r²SCAN run on VInSbF6 (P3), biaxially strained by +2% in the (0001) plane finished: maximum local spin moment = 2.362 μB
LDA run on rhombohedral nickel trifluoride (R-3c) finished: maximum local spin moment = 0.778 μB
HISS run on stannite Ag2CoSnS4, biaxially strained by +0.8% in the (100) plane finished: maximum local spin moment = 2.648 μB, strain-induced change in total energy = 0.493 meV/atom, mean in-plane stress σ_∥ (positive = tensile) = 0.426 GPa
r²SCAN run on Ba2LaRuO6 (P-1), under 4 GPa pressure (remark: not the ground state) finished: maximum local spin moment = 1.802 μB [experiment: Ba2LaRuO6 (P-1) at ambient pressure: ordered moment 1.96 μB (powder, for Ru, neutron diffraction)]
mBJ run on MgMn3SeSTe2 (Pm) (remark: not the ground state) finished: maximum local spin moment = 4.305 μB
LDA run on MnTe (manganese telluride) (Cmc2_1), biaxially strained by -2.4% in the (100) plane finished: maximum local spin moment = 4.446 μB [experiment: unstrained MnTe (NiAs type, P63/mmc): ordered moment 5 μB (for Mn)]
optB88-vdW run on Tl2MnCl5Br (I4mm) finished: maximum local spin moment = 2.827 μB
PBEsol+U run on NiSnF6 (R-3), at 10 GPa finished: maximum local spin moment = 1.780 μB
HSE06 run on CuBi2VO6 (C2/m), in the unit cell of CuBi2MnO6 finished: maximum local spin moment = 0.831 μB
r2SCAN+SOC run on MnTiF6 (Fm-3m), +2% uniaxial strain along [111] finished: maximum local spin moment = 4.618 μB, max. abs. orbital moment on a single atom = 0.001 μB
HSE06 run on MnGa2SO3 (P1) (remark: not the ground state; doubtful: two programs disagree under PBEsol) finished: maximum local spin moment = 4.305 μB
BEEF-vdW run on VBr2 (vanadium(II) bromide) (P-3m1) finished: maximum local spin moment = 2.705 μB